As measured, PbSnO3 (phase not stated) has a density of 8.1 g/cm³. At the PBEsol level, cubic perovskite lead metastannate shows a lattice parameter a of 4.075 Å, a mass density of 9.174 g/cm3 and a mean nearest-neighbour (NN) spacing of 2.206 Å.
In the lab, TiB (Pnma) shows a = 6.12, b = 3.06, c = 4.56 Å (diffraction, on the paper's own axes) and a density of 4.56 g/cm³ (orthorhombic, theoretical (X-ray) density). According to PBEsol, TiB [Pnma] has a lattice parameter a of 6.063 Å, a cell length b of 3.033 Å, a c of 4.528 Å, a mass density of 4.680 g/cm3 and a mean nearest-neighbour (NN) spacing of 2.070 Å.
As measured, MoP (P-6m2) at ambient pressure has a density of 7.34 g/cm³. As measured, MoP (WC type, hexagonal, P-6m2) at ambient pressure has a = 3.23, c = 3.207 Å. According to PBEsol, hexagonal molybdenum phosphide (at a pressure of 4.5 GPa) has a lattice parameter a of 3.185 Å, a c of 3.164 Å, a mass density of 7.582 g/cm3, a mean nearest-neighbour (NN) spacing of 2.426 Å, a min. P–1NN distance of 2.426 Å and a longest P bond length in the first coordination shell of 2.426 Å.
According to PBE+D3(BJ), a sheet of ZnIn2S4 has a lattice parameter a of 3.883 Å, a mean nearest-neighbour (NN) spacing of 2.425 Å and a thickness between the outermost atoms of 9.460 Å.
At the r2SCAN level, ordered Hf0.5Ti0.5MoSi4 [Pm] shows a lattice parameter a of 7.078 Å, a cell length b of 3.529 Å, a c of 7.282 Å, a mass density of 6.040 g/cm3, a mean nearest-neighbour (NN) spacing of 2.490 Å and a lattice angle β of the conventional cell of 103.6 deg.
At the PBEsol level, ordered PtGe0.5Si0.5 [Pmc21] (-1% equibiaxial strain in (001)) shows a lattice parameter a of 3.617 Å, a cell length b of 5.963 Å, a c of 5.728 Å, a mass density of 13.20 g/cm3, a mean nearest-neighbour (NN) spacing of 2.441 Å and a min. Ge–1NN distance of 2.489 Å.
Experimentally, AgInTe2 (chalcopyrite, I-42d) has a density of 6.12 g/cm³ (X-ray). At the PBE level, silver indium telluride [R3m] shows a lattice parameter a of 4.669 Å, a c of 22.47 Å, a mass density of 5.612 g/cm3, a mean nearest-neighbour (NN) spacing of 2.804 Å, a min. In–1NN distance of 2.767 Å and a longest In bond length in the first coordination shell of 2.957 Å.
At the PBEsol level, SiGe [Cm] shows a lattice parameter a of 10.93 Å, a cell length b of 3.919 Å, a c of 12.94 Å, a mass density of 3.621 g/cm3, a mean nearest-neighbour (NN) spacing of 2.386 Å and a lattice angle β of the conventional cell of 90.51 deg.
At the PBE+U level, Rb2Ni2O3F2 [C2/m] shows a lattice parameter a of 11.67 Å, a cell length b of 8.478 Å, a c of 6.712 Å and a lattice angle β of the conventional cell of 91.80 deg.
In experiments on unstrained YNi2Si2 (I4/mmm), a = 3.963, c = 9.544 Å (powder X-ray diffraction). According to PBEsol, YNi2Si2 [I4/mmm] (-2% uniaxial strain along [001]) has a lattice parameter a of 3.953 Å, a c of 9.254 Å, a mass density of 6.028 g/cm3, a mean nearest-neighbour (NN) spacing of 2.426 Å, a min. Y–1NN distance of 3.038 Å and a longest Y bond length in the first coordination shell of 3.043 Å.
At the PBEsol level, GeSi7 [Amm2] (-1% biaxial strain in the (100) plane) shows a lattice parameter a of 3.893 Å, a cell length b of 7.659 Å, a c of 10.81 Å, a mass density of 2.773 g/cm3, a mean nearest-neighbour (NN) spacing of 2.344 Å and a min. Si–1NN distance of 2.333 Å.
According to PBEsol, intermetallic Ag2CuSn [Pmn21] (at a pressure of 8 GPa) has a lattice parameter a of 4.529 Å, a cell length b of 4.885 Å, a c of 5.700 Å, a mass density of 10.48 g/cm3, a mean nearest-neighbour (NN) spacing of 2.756 Å and a min. Cu–1NN distance of 2.773 Å.
At the PBEsol level, Ti4Si3Ge [P2/m] (+1.6% uniaxial strain along [001]) shows a lattice parameter a of 4.268 Å, a cell length b of 3.593 Å, a c of 7.661 Å, a mass density of 4.935 g/cm3, a mean nearest-neighbour (NN) spacing of 2.614 Å and a min. Ge–1NN distance of 2.659 Å.
According to PBEsol, cesium copper scandium chloride (Cs2CuScCl6) [P-3m1] has a lattice parameter a of 7.211 Å, a c of 5.937 Å, a mass density of 3.646 g/cm3 and a mean nearest-neighbour (NN) spacing of 2.705 Å.
At the PBE+U level, rubidium copper iron fluoride (RbCu2FeF6) [Fm-3m] shows a lattice parameter a of 8.981 Å.
According to PBEsol, ordered Co2Hf0.5Zr0.5Si2 [C2/m] (-0.8% equibiaxial strain in (001)) has a lattice parameter a of 10.19 Å, a cell length b of 3.675 Å, a c of 7.443 Å, a mass density of 7.883 g/cm3, a mean nearest-neighbour (NN) spacing of 2.340 Å and a min. Hf–1NN distance of 2.851 Å.
According to PBE, yttrium gallium nitride (YGaN2) [P-4m2] (-0.75% axial strain in the [001] direction) has a lattice parameter a of 3.511 Å, a c of 4.846 Å, a mass density of 5.190 g/cm3, a mean nearest-neighbour (NN) spacing of 2.090 Å, a min. Ga–1NN distance of 2.043 Å and a longest Ga bond length in the first coordination shell of 2.043 Å.
According to PBE, Ti5C2N3 [I4/mmm] (-1.5% axial strain in the [001] direction) has a lattice parameter a of 3.035 Å, a c of 21.10 Å, a mass density of 5.218 g/cm3, a mean nearest-neighbour (NN) spacing of 2.103 Å, a min. C–1NN distance of 2.091 Å and a longest C bond length in the first coordination shell of 2.146 Å.
According to PBE, PtNi5 [P2/m] (+1.5% uniaxial strain along [010]) has a lattice parameter a of 4.363 Å, a cell length b of 2.644 Å, a c of 6.193 Å, a mass density of 11.36 g/cm3, a mean nearest-neighbour (NN) spacing of 2.495 Å and a min. Ni–1NN distance of 2.467 Å.
At the PBE level, AuIn2Sn2 [C2/c] shows a lattice parameter a of 6.713 Å, a cell length b of 11.88 Å, a c of 6.534 Å, a mass density of 8.474 g/cm3, a mean nearest-neighbour (NN) spacing of 2.886 Å and a lattice angle β of the conventional cell of 92.22 deg.
According to PBE+U, PbMnSiO4 [Pnma] has a lattice parameter a of 11.80 Å, a cell length b of 6.955 Å and a c of 4.999 Å.
According to PBE, W2MoO9 [Cmmm] (+2% uniaxial strain along [100]) has a lattice parameter a of 7.609 Å, a cell length b of 12.83 Å, a c of 3.826 Å, a mass density of 5.402 g/cm3, a mean nearest-neighbour (NN) spacing of 1.920 Å and a min. Mo–1NN distance of 1.913 Å.
At the PBEsol level, ordered Sc0.5In0.5N [C2/m] shows a lattice parameter a of 14.11 Å, a cell length b of 3.248 Å, a c of 6.407 Å, a mass density of 6.558 g/cm3, a mean nearest-neighbour (NN) spacing of 2.247 Å and a lattice angle β of the conventional cell of 103.6 deg.
Measurements on MoN (P63mc) find a = 5.725, c = 5.608 Å (hexagonal, N superlattice). Measurements on MoN (phase not stated) find a density of 9180 kg/m³. According to PBEsol, delta-MoN [P63mc] has a lattice parameter a of 5.680 Å, a c of 5.632 Å, a mass density of 9.282 g/cm3, a mean nearest-neighbour (NN) spacing of 2.134 Å and a minimum distance from Mo to any other atom of 2.121 Å.